First-principles data

According to DFT (r2SCAN), Cu3Au-type Ir3Hf has a density of states N(E) averaged over approximately E_F ± 0.2 eV of 0.644 states/eV per atom, a Fermi velocity averaged over the Fermi surface of 5.087 10⁵ m/s and a melting temperature of 2586 K. Experiment gives it a melting point of 2743 K (L1_2). According to DFT-PBEsol, a 2D sheet of chromium ditelluride (CrTe2) (+4% in-plane uniaxial strain perpendicular to the shortest lattice vector, other dimensions fixed) has a work function Φ of 5.19 eV. At the rev-vdW-DF2 level, GeSb2Se4 (No. 160) shows a mean atomic volume of 26.1 Å3/atom. According to DFT-PBE, MoTiN2 (No. 164) (+1% uniaxial deformation along [1-100]) has an a-axis lattice constant of 2.884 angstrom, a c-axis length of 5.562 angstrom, a mass density of 7.165 g/cm^3, an average distance from each atom to its closest neighbor of 2.149 angstrom, a minimum first-shell coordination distance d_min of N of 2.134 angstrom and a longest center-to-vertex distance in the N coordination polyhedron of 2.197 angstrom. According to DFT (LDA), Na4AsBr (No. 139) (remark: without LO-TO splitting) has a highest optical phonon frequency at Γ of 217 1/cm. According to DFT-PBEsol, LuAlO3 (R3c) (+1.6% biaxial strain in the (0001) plane, other dimensions held) has an electron effective mass of 0.37 m0. According to DFT-PBEsol, TiTaO4 (No. 113) has a largest local spin magnetic moment μ_spin of 0.563 μ_B. At the optB88-vdW level, Zn2SSe (No. 115) shows a mean atomic volume of 22.2 Å3/atom. At the PBE+U level, Sn4TmEu3Li4 (No. 186) shows a mean atomic volume of 26.3 Å3/atom. According to PET-MAD-S 1.6 (machine-learned potential), a 2D sheet of In2SeS (biaxially strained in plane by +2.4%) has an E_strain of 8.798 meV/atom and an average in-plane stress (tensile positive) of 1.630 N/m. According to r²SCAN+D3(BJ), Sn3S2Se4 (No. 156) (uniaxial ε_[1-100] = +1.5%, ε_⊥ = 0) has an average distance from each atom to its closest neighbor of 2.658 angstrom, a minimum first-shell coordination distance d_min of Sn of 2.608 angstrom and a longest center-to-vertex distance in the Sn coordination polyhedron of 2.718 angstrom. According to DFT-PBEsol, α-zirconium monosilicide has a density of states N(E) averaged over approximately E_F ± 0.4 eV of 0.310 states/eV per atom. According to SevenNet-0 (machine-learned potential), TiZrBa2O6 (No. 99) has a relative energy E_rel (reference: P4/mmm structure) of 0.01 meV/atom. At the DFT (LDA) level, Ga2MnSiO6 (No. 187) shows a density of states N(E) averaged over approximately E_F ± 0.2 eV of 0.182 states/eV per atom, a spin polarisation in the vicinity of the Fermi level of -7.06 % and a largest local spin magnetic moment μ_spin of 3.123 μ_B. At the r²SCAN+rVV10 level, AlBN2 (No. 187) shows a theoretical direct gap E_g,dir of 3.525 eV. According to MACE-MPA-0 (machine-learned potential), AlGaCO (No. 156) (remark: doubtful: it relaxed to a cell whose proportions differ from the given one's by over 8%) has a mean atomic volume of 12.3 Å3/atom. According to DFT-PBE, orthorhombic zinc germanium dinitride (biaxial ε_∥ = +2.4%, (001) plane) has an a-axis lattice constant of 5.643 angstrom, a lattice constant b of 6.651 angstrom, a c-axis length of 5.192 angstrom, a mass density of 5.659 g/cm^3, an average distance from each atom to its closest neighbor of 1.941 angstrom and a minimum first-shell coordination distance d_min of Zn of 2.073 angstrom. In the lab, ZnGeN2 (Pna21) shows a = 5.467, b = 6.446, c = 5.191 Å (powder XRD, on the paper's own axes). According to MACE-MPA-0 (machine-learned potential), MnHfCaSrO6 (No. 47) has a lowest optical phonon frequency at Γ (imaginary shown as negative) of -161.7 1/cm. According to DFT-PBEsol, a 2D sheet of gallium(II) telluride (GaTe) (uniaxial strain ε_yy = +4%, y in-plane and ⊥ shortest lattice vector) has an in-plane transverse strain of -0.710 %. At the DFT-PBEsol level, Co2Ni2SnSi7 (Fmm2) (on the lattice of Co2Ni2Si7Ge) shows a density of states N(E) averaged over approximately E_F ± 0.4 eV of 0.207 states/eV per atom. At the PBE0@PBE level, SrLi4Se2Cl2 (No. 123) shows a theoretical E_gap of 4.84 eV. At the DFT-PBEsol level, Zr2N2O (I4/mmm) (at 4.5 GPa) shows a (V − V_0)/V_0 of -2.729 %. At the DFT-PBEsol level, Ru3PdSi4 (No. 38) shows a formation energy from the elements of -0.54 eV per atom. At the DFT-PBEsol level, ZnMgO2 (No. 156) shows a formation energy from the elements of -2.10 eV per atom. At the DFT-PBE level, Co2RuTa (No. 123) shows an elastic tensor component C13 of 185.0 GPa, an elastic tensor component C33 of 368.8 GPa and an elastic tensor component C44 of 171.3 GPa. At the rSCAN level, Mo3VN4 (No. 10) (constrained to the NbMo3N4 lattice) shows a density of states N(E) averaged over approximately E_F ± 0.2 eV of 0.558 states/eV per atom. At the DFT-PBEsol level, Si2CGe (Pmn21) (+2.4% shear strain between [001] and [010]) shows an average distance from each atom to its closest neighbor of 2.015 angstrom, a minimum first-shell coordination distance d_min of Si of 1.903 angstrom and a longest center-to-vertex distance in the Si coordination polyhedron of 1.982 angstrom. According to hybrid DFT (HSE06), SnTiBa2O6 (No. 225) (constrained to the Ba2ZrSnO6 lattice) has a theoretical E_gap of 3.75 eV. According to DFT-PBEsol, AlInPSb (No. 160) has an a-axis lattice constant of 4.213 angstrom, a c-axis length of 21.08 angstrom, a mass density of 4.527 g/cm^3, an average distance from each atom to its closest neighbor of 2.555 angstrom, a minimum first-shell coordination distance d_min of In of 2.546 angstrom and a longest center-to-vertex distance in the In coordination polyhedron of 2.718 angstrom. According to revTPSS, LiNaS2 (No. 194) (biaxial ε_∥ = +3%, (0001) plane) has a theoretical direct gap E_g,dir of 1.325 eV. At the DFT-PBEsol level, LaB2C2 (No. 127) (+0.5% uniaxial deformation along [110]) shows an a-axis lattice constant of 5.391 angstrom, a c-axis length of 3.909 angstrom, a mass density of 5.396 g/cm^3, an average distance from each atom to its closest neighbor of 1.789 angstrom, a minimum first-shell coordination distance d_min of La of 2.808 angstrom and a longest center-to-vertex distance in the La coordination polyhedron of 2.866 angstrom. Experiment gives unstrained LaB2C2 (P4/mbm) a = 5.402, c = 3.959 Å (diffraction). According to DFT-PBEsol, ilmenite-type zinc tin trioxide (No. 148) (biaxial ε_∥ = +1%, (0001) plane) has a hole eff. mass (directional harmonic avg.) of 2.913 m0, an E_strain of 2.343 meV/atom and an average in-plane stress (σ_xx + σ_yy)/2 (tensile > 0) of 3.449 GPa.